Simulation summary

Q: What does DFT (PBE) give for rhombohedral ordered GaAs0.6Sb0.4 [#160]?
A: The cell volume per atom is 26.2 Å³/atom.

Q: What does rigid-ion Morse (force field) give for MgZnO2 [Ima2] (+1.5% uniaxial strain along [010])?
A: The cell volume per atom is 11.9 Å³/atom.

Task: estimate the PET-OMAD-S (machine-learned potential) result for hexagonal Pt2Ge [#194].
Answer: cell volume per atom 15.2 Å³/atom

Task: estimate the PET-MAD-S 1.6 (machine-learned potential) result for rhombohedral ordered Sc0.4In0.2Ga0.4N [#166] (+1.5% biaxial strain in the (0001) plane).
Answer: cell volume per atom 11.0 Å³/atom

Task: estimate the PET-OMat-S (machine-learned potential) result for SnC [P63mc] (at 8 GPa).
Answer: cell volume per atom 15.5 Å³/atom

Task: estimate the SCAN result for B2 RuAl (at 6 GPa).
Answer: cell volume per atom 12.7 Å³/atom
As measured, RuAl (Pm-3m) at ambient pressure has a volume of 13.39 Å³/atom (diffraction).

Q: What does PET-OMAD-S (machine-learned potential) give for rhombohedral ordered Si0.25Ge0.75 [#160]?
A: The cell volume per atom is 22.0 Å³/atom.

Q: What does SevenNet-0 (machine-learned potential) give for monoclinic Na4AuCuP2 [#12] (+3% biaxial strain in the (100) plane)?
A: The cell volume per atom is 21.7 Å³/atom.